Simulation summary

Cu2TaTi3V6 (R3m); PBEsol; average volume per atom: 14.1 Å3/atom
Ge2NiPtRh2 (P-4m2); HSE06; average volume per atom: 15.0 Å3/atom
BaGa5Rh2 (C2/m); PBEsol; average volume per atom: 19.0 Å3/atom
GePdS2Se (C2/m); vdW-DF-cx; average volume per atom: 21.8 Å3/atom
CdGaNO2Zn (P21); r2SCAN; average volume per atom: 13.0 Å3/atom
WC-type HfS; PET-OMAD-S (machine-learned potential); average volume per atom: 16.6 Å3/atom
NbTa8 (I4/mmm); MACE-MPA-0 (machine-learned potential); average volume per atom: 18.3 Å3/atom
Ga2Al2B2AsP5 (C2); HSE06; average volume per atom: 17.5 Å3/atom
Al4NiPt3 (P4/mmm); PBEsol; average volume per atom: 13.7 Å3/atom
Al4Co3Pt (Im-3m); PBEsol; average volume per atom: 12.1 Å3/atom
Al5CuTi (Cm); PBEsol; average volume per atom: 15.5 Å3/atom
F6RaW (R-3m); r²SCAN+SOC (remark: doubtful: it relaxed to a cell whose proportions differ from the given one's by over 8%); average volume per atom: 15.8 Å3/atom
Ag5Al6AuSc6 (P3); HSE06; average volume per atom: 18.7 Å3/atom
Cd2SeTe7Zn6 (Pmm2); r2SCAN; average volume per atom: 29.4 Å3/atom
Ca4F5H3 (P-43m); r2SCAN; average volume per atom: 13.4 Å3/atom
BFe (I41/amd); PBEsol; average volume per atom: 7.8 Å3/atom; vs measured: BFe (Pnma): volume 8.23 Å³/atom (300 K, diffraction)
TiB (Pnma); r2SCAN; average volume per atom: 10.6 Å3/atom; vs measured: volume 10.67 Å³/atom (diffraction)
wurtzite AlAs (P63mc); PBEsol; average volume per atom: 22.9 Å3/atom; vs measured: AlAs (F-43m): volume 22.67 Å³/atom (diffraction)
Co4LiZnGe2 (P4/mmm); PET-OMat-S (machine-learned potential); average volume per atom: 11.7 Å3/atom
As4CdSi2Zn (I-4); HSEsol; average volume per atom: 22.2 Å3/atom
LaPt2Y (Amm2); PET-OMAD-S (machine-learned potential); average volume per atom: 23.0 Å3/atom
Au2Ge2Rh2S3Se5 (Cm); MACE-MPA-0 (machine-learned potential); average volume per atom: 21.0 Å3/atom
AlB3Ga2N6 (P31m); PET-OMat-S (machine-learned potential); average volume per atom: 8.7 Å3/atom
AlAs2Hf5Zr (Amm2); HISS; average volume per atom: 19.6 Å3/atom
AsGa2In2N3 (Cm); PBEsol; average volume per atom: 15.9 Å3/atom
Mg7SeTe7Zn (Pmm2); r²SCAN+D3(BJ)-ATM; average volume per atom: 31.7 Å3/atom
GaHf2In4 (P4/mbm); r2SCAN; average volume per atom: 22.2 Å3/atom
GaNbO6Sr2 (I4/m); r2SCAN; average volume per atom: 12.3 Å3/atom
FeRuSnZr (P-43m); PET-OMat-S (machine-learned potential); average volume per atom: 16.1 Å3/atom
CuPdTa10 (P-1); r2SCAN; average volume per atom: 17.3 Å3/atom
PbSe4Zn3 (Pm-3m); HISS; average volume per atom: 21.5 Å3/atom
tetragonal PdS; r2SCAN; average volume per atom: 17.4 Å3/atom; vs measured: volume 17.08 Å³/atom (diffraction)